Calculated properties

Ti6PtGe in Pm-3 by isotropic Eliashberg theory in PBEsol => isotropic Eliashberg T_c 3.1 K
Li5PSe in R3m by r²SCAN => calculated smallest valence-to-conduction band separation at the same k-point 2.75 eV
lutetium carbodiimide (Lu2(CN2)3) in R32 by PBE => net magnetization 0.00 Bohr magnetons per atom
monoclinic rubidium molybdate by r2SCAN+rVV10 => mass per unit volume 4.01 g/cc, formation energy ΔE_cp relative to the most competing phases -146 meV/atom, cohesive energy 5.02 eV per atom [experiment: density = 3.877 g/cm³ (I, monoclinic, X-ray powder diffraction)]
Lu7U2N10 in R-3m by r²SCAN => average volume per atom 13.6 Å³/atom
BaZn(SeO3)2 in P-1 by PBE => formation energy ΔE_cp relative to the most competing phases 23 meV/atom
antimony(III) oxyfluoride (SbOF) in P4/nmm by PBE => heat of formation -1.65 eV per atom
barium calcium tungstate (Ba2CaWO6) in Fm-3m by r²SCAN => calculated smallest valence-to-conduction band separation at the same k-point 3.32 eV [experiment: Ba2CaWO6 (I4/m): band gap = 3.6 eV (powder, diffuse reflectance)]
Na2Y2Sb2O in I4/mmm by r2SCAN+rVV10 => rigidity modulus 44 GPa, modulus of elasticity in tension 107 GPa
CmFe4P12 in Im-3 by HSE06 => calculated VBM–CBM gap 0.00 eV
Ba2NiF6 in I4/mmm by r²SCAN => net magnetization 0.00 Bohr magnetons per atom
NaLiSb2O6 in P-31m by HSE06 => average volume per atom 13.2 Å³/atom
ferric hydroxide (Fe(OH)3) in Cc by r2SCAN+rVV10 => calculated VBM–CBM gap 1.85 eV
barium ruthenate (BaRuO3) in P63/mmc, double counting: following, kelvin: 600 by PBEsol+DMFT at 600 K => relative DMFT spectral weight of the magnetic ions at the poorer gap edge (taken as 0 for no gap or a gap set by a wide band) 0.0 %
CuZn(OH)3Cl in P21/m by r2SCAN+rVV10 => net magnetization 0.00 Bohr magnetons per atom
HgMoF6 in R-3 by r2SCAN+U => net magnetization 0.00 Bohr magnetons per atom
SrRh3Ga2 in P6/mmm by r²SCAN => mass per unit volume 8.40 g/cc, formation energy ΔE_cp relative to the most competing phases -32 meV/atom, cohesive energy 4.67 eV per atom, electronic density of states at the Fermi level N(E_F) 0.44 per eV per atom
tin monoxide (SnO) in P63/m by PBE => calculated smallest valence-to-conduction band separation at the same k-point 2.06 eV [experiment: SnO (P4/nmm): smallest direct gap = 2.27 eV]
ScMg2Ni6B2P in R-3m by r²SCAN => heat of formation -0.53 eV per atom
SiH3I in Cmc21 by r2SCAN+D4 => heat of formation -0.12 eV per atom
La2YMn3P3O3 in Cmme, u: 6.0, double counting: following, kelvin: 600 by PBEsol+DMFT at 600 K with U = 6 eV, paramagnetic => calculated paramagnetic-phase band gap from dynamical mean-field theory 0.6 eV, largest dynamically screened local magnetic moment along a single axis in the paramagnetic phase (DMFT) 4.3 Bohr magnetons, maximum instantaneous local moment along a single axis (DMFT) 4.38 Bohr magnetons
LuCuS2 in P2/m by r²SCAN => average volume per atom 19.5 Å³/atom [experiment: LuCuS2 (Pnma): volume = 20.06 Å³/atom (diffraction)]
CBTS (BaCu2SnS4) in Ama2 by r²SCAN => net magnetization 0.00 Bohr magnetons per atom
(NH4)2MnCl6 in I4/m by r2SCAN+rVV10 => heat of formation -0.89 eV per atom